1. monoclinic CaIn3Sc2 [P2/m]: r2SCAN meta-GGA lattice constant a 4.273 Å, lattice constant b 4.711 Å, lattice constant c 7.542 Å, density 5.412 g/cm³, mean distance to the nearest neighbour 3.124 Å, mean distance from Ca to its 12 nearest neighbours 3.283 Å
2. rhombohedral Mo2SSeTe2 [R3m]: r2SCAN+rVV10 lattice constant a 3.390 Å, lattice constant c 40.03 Å, density 6.979 g/cm³, mean distance to the nearest neighbour 2.561 Å, shortest distance from Se to its first shell of neighbours 2.534 Å, longest distance from Se to its first shell of neighbours 2.534 Å
3. tetragonal AlCuMg4 [I422]: r2SCAN meta-GGA (remark: doubtful: the k-mesh, or the interpolation on it, may be too coarse) lattice constant a 6.779 Å, lattice constant c 5.038 Å
4. trigonal MgSeTe2Zn2 [P3m1], [0001] axis strained uniaxially by +3.6%: r2SCAN meta-GGA lattice constant a 4.250 Å, lattice constant c 10.95 Å, density 4.742 g/cm³, mean distance to the nearest neighbour 2.622 Å, shortest distance from Te to its first shell of neighbours 2.641 Å, longest distance from Te to its first shell of neighbours 2.734 Å
5. BP [R-3m]: r2SCAN meta-GGA lattice constant a 3.209 Å, lattice constant c 15.71 Å, density 2.971 g/cm³, mean distance to the nearest neighbour 1.867 Å [measured: BP (sphalerite, F-43m): density = 2.89 g/cm³ (300 K, pycnometry)]
6. ScMo5 [C2/m], +0.75% biaxial strain in the (001) plane: r2SCAN meta-GGA lattice constant a 10.23 Å, lattice constant b 3.202 Å, lattice constant c 6.344 Å, density 8.859 g/cm³, mean distance to the nearest neighbour 2.713 Å, shortest distance from Mo to its first shell of neighbours 2.628 Å
7. tetragonal MgSr2Zn [P4/mmm]: r2SCAN meta-GGA lattice constant a 3.937 Å, lattice constant c 8.499 Å, density 3.340 g/cm³, mean distance to the nearest neighbour 3.436 Å, shortest distance from Sr to its first shell of neighbours 3.365 Å, longest distance from Sr to its first shell of neighbours 3.937 Å
8. tetragonal As4SiSnZn2 [I-42m], (001)-plane biaxial strain: -1.6%: HSE06 hybrid DFT lattice constant a 5.619 Å, lattice constant c 11.67 Å, density 5.204 g/cm³, mean distance to the nearest neighbour 2.415 Å, shortest distance from Si to its first shell of neighbours 2.363 Å, longest distance from Si to its first shell of neighbours 2.363 Å
9. rhombohedral CSi8Sn [R3m]: r2SCAN meta-GGA lattice constant a 3.785 Å, lattice constant c 47.00 Å, density 3.036 g/cm³, mean distance to the nearest neighbour 2.253 Å
10. tetragonal AlInO2 [I4mm], [110] axis strained uniaxially by -2%: r2SCAN meta-GGA lattice constant a 3.599 Å, lattice constant c 9.139 Å, density 4.877 g/cm³, mean distance to the nearest neighbour 1.968 Å, shortest distance from Al to its first shell of neighbours 1.884 Å, longest distance from Al to its first shell of neighbours 1.884 Å
11. orthorhombic MgO4Y2 [Imma]: r2SCAN meta-GGA lattice constant a 6.578 Å, lattice constant b 6.683 Å, lattice constant c 8.905 Å, density 4.516 g/cm³, mean distance to the nearest neighbour 2.152 Å
12. scheelite calcium tungstate: r2SCAN meta-GGA lattice constant a 5.243 Å, lattice constant c 11.34 Å, density 6.136 g/cm³, mean distance to the nearest neighbour 1.897 Å, mean distance from Ca to its 8 nearest neighbours 2.453 Å [measured: a = 5.24, c = 11.35 Å (scheelite, powder, XRD), density = 6.119 g/cm³ (scheelite, single crystal, 298 K)]
13. Zn2Cu [P4/nmm]: r2SCAN meta-GGA lattice constant a 2.809 Å, lattice constant c 9.961 Å, density 8.208 g/cm³, mean distance to the nearest neighbour 2.557 Å, shortest distance from Cu to its first shell of neighbours 2.481 Å, longest distance from Cu to its first shell of neighbours 2.809 Å [measured: Zn2Cu (danbaite, cubic): density = 7.36 g/cm³ (calculated from cell, X-ray)]
14. Li2GeMoN4 [I-4], -1% biaxial strain in the (001) plane: HSE06 hybrid DFT lattice constant a 4.640 Å, lattice constant c 8.669 Å, density 4.244 g/cm³, mean distance to the nearest neighbour 1.907 Å, shortest distance from Ge to its first shell of neighbours 1.847 Å, longest distance from Ge to its first shell of neighbours 1.847 Å
15. orthorhombic BaMg2S2Se [Immm]: r2SCAN meta-GGA lattice constant a 4.135 Å, lattice constant b 5.275 Å, lattice constant c 13.30 Å, density 3.765 g/cm³, mean distance to the nearest neighbour 2.657 Å, shortest distance from S to its first shell of neighbours 2.496 Å
16. CaMgNi4 [F-43m]: r2SCAN meta-GGA lattice constant a 6.937 Å, density 5.951 g/cm³, mean distance to the nearest neighbour 2.583 Å
17. orthorhombic NiSi2Y2Zn [Pmm2], at p = 2.5 GPa: r2SCAN meta-GGA lattice constant a 3.977 Å, lattice constant b 4.022 Å, lattice constant c 6.938 Å, density 5.358 g/cm³, mean distance to the nearest neighbour 2.514 Å, shortest distance from Zn to its first shell of neighbours 2.353 Å
18. Au5Ag [P4/mmm]: r2SCAN meta-GGA lattice constant a 2.928 Å, lattice constant c 12.25 Å, density 17.28 g/cm³, mean distance to the nearest neighbour 2.904 Å
19. Hf2AlN MAX phase [P63/mmc]: r2SCAN meta-GGA lattice constant a 3.180 Å, lattice constant c 14.28 Å, density 10.57 g/cm³, mean distance to the nearest neighbour 2.412 Å
20. tetragonal Br3ClF4Rb2Sc2 [I4mm], (001)-plane biaxial strain: -3%: r2SCAN meta-GGA lattice constant a 5.574 Å, lattice constant c 18.30 Å, density 3.575 g/cm³, mean distance to the nearest neighbour 2.421 Å, shortest distance from Sc to its first shell of neighbours 1.971 Å, longest distance from Sc to its first shell of neighbours 1.973 Å
21. tetragonal Be4CdTe5 [I-4m2]: r2SCAN meta-GGA lattice constant a 4.096 Å, lattice constant c 29.72 Å, density 5.237 g/cm³, mean distance to the nearest neighbour 2.500 Å
22. L12 Ag3In, [111] axis strained uniaxially by +1%: r2SCAN meta-GGA (remark: doubtful: the k-mesh, or the interpolation on it, may be too coarse) lattice constant a 4.191 Å, density 9.895 g/cm³, mean distance to the nearest neighbour 2.949 Å, shortest distance from Ag to its first shell of neighbours 2.949 Å, longest distance from Ag to its first shell of neighbours 2.977 Å, mean transverse strain -0.427 % [measured: unstrained Ag3In (Pm-3m): a = 4.144 Å (diffraction)]
23. cubic Co4HfIr [F-43m]: r2SCAN meta-GGA lattice constant a 6.734 Å, density 13.19 g/cm³, mean distance to the nearest neighbour 2.516 Å
24. monoclinic Ga2SSe [P2/m]: HSE06+D3 lattice constant a 6.364 Å, lattice constant b 3.680 Å, lattice constant c 8.290 Å, density 4.420 g/cm³, mean distance to the nearest neighbour 2.363 Å, β of the conventional cell 104.2 °
25. tetragonal AgIn2Zr [P4/mmm]: r2SCAN meta-GGA lattice constant a 4.429 Å, lattice constant c 4.234 Å, density 8.570 g/cm³, mean distance to the nearest neighbour 3.064 Å
26. tetragonal Al4GaN5 [I4/m], at p = 4 GPa: r2SCAN meta-GGA lattice constant a 6.415 Å, lattice constant c 4.054 Å, density 4.930 g/cm³, mean distance to the nearest neighbour 2.000 Å, shortest distance from Ga to its first shell of neighbours 2.027 Å, longest distance from Ga to its first shell of neighbours 2.072 Å
27. orthorhombic CoN2Ti4Zn [Amm2], (010)-plane biaxial strain: +2.4%: DFT (PBEsol) lattice constant a 4.242 Å, lattice constant b 2.889 Å, lattice constant c 15.87 Å, density 5.871 g/cm³, mean distance to the nearest neighbour 2.161 Å, shortest distance from Ti to its first shell of neighbours 2.019 Å
28. tetragonal Ba2FHI2 [P-4m2], [110] axis strained uniaxially by +1.6%: r2SCAN meta-GGA lattice constant a 4.749 Å, lattice constant c 7.806 Å, density 5.174 g/cm³, mean distance to the nearest neighbour 2.998 Å, shortest distance from F to its first shell of neighbours 2.713 Å, longest distance from F to its first shell of neighbours 2.713 Å
29. monoclinic CdPbSe4Sn2 [C2/m], (010)-plane biaxial strain: -1.5%: HSE06 hybrid DFT lattice constant a 13.74 Å, lattice constant b 4.298 Å, lattice constant c 7.286 Å, density 6.847 g/cm³, mean distance to the nearest neighbour 2.849 Å, shortest distance from Pb to its first shell of neighbours 3.018 Å
30. orthorhombic SSe3Sr4 [Pmmm]: r2SCAN meta-GGA lattice constant a 4.393 Å, lattice constant b 6.221 Å, lattice constant c 8.795 Å, density 4.279 g/cm³, mean distance to the nearest neighbour 3.088 Å
31. monoclinic NbW [P2_1/m]: r2SCAN meta-GGA lattice constant a 2.787 Å, lattice constant b 4.551 Å, lattice constant c 5.371 Å, density 13.70 g/cm³, mean distance to the nearest neighbour 2.768 Å, mean distance from Nb to its 8 nearest neighbours 2.798 Å
32. cubic Bi3GaO [Pm-3m]: r2SCAN meta-GGA lattice constant a 4.963 Å, density 9.681 g/cm³, mean distance to the nearest neighbour 2.687 Å, mean distance from Bi to its 2 nearest neighbours 2.481 Å